DFT results

crystal, space group, case, functional, remark, result, measured
rocksalt rubidium fluoride, -, -, B3LYP, -, Debye temperature 225 K, "Debye temperature = 222 K (rocksalt, from elastic constants, zero-temperature value from experimental elastic constants)"
Bi₂Hg₃S₂Cl₈, C2/m, -, revPBE, -, formation energy -0.65 eV per atom, -
PbBiO2Cl, Cmcm, on the r2SCAN structure, DD-RSH-CAM with spin-orbit coupling, -, computed band gap 3.51 eV, "optical gap = 2.45 eV (at an unstated temperature, by diffuse reflectance, on a powder)"
hausmannite (trimanganese tetraoxide), -, -, PBE+D3, D3 may have made this false, volume 11.1 Å³ per atom, "volume = 11.25 Å³/atom (295 K, diffraction)"
fcc palladium, -, -, PBEsol, -, elastic constant C33 247 GPa; elastic constant C44 73.3 GPa; elastic constant C66 73.3 GPa, "C44 = 71.2 GPa (0 K, adiabatic)"
bcc Fe, Im-3m, -, B3LYP, -, lattice constant a 2.922 Å, a = 2.866 Å (α)
KAg₂SbS₄, I4̄2m, -, SCAN, -, computed band gap 0.61 eV, -
Tl₂O (thallium(I) oxide), R3̄m, -, HSE06, -, lattice constant a 3.555 Å; lattice constant c 39.621 Å, "a = 3.516, c = 37.67 Å (trigonal)"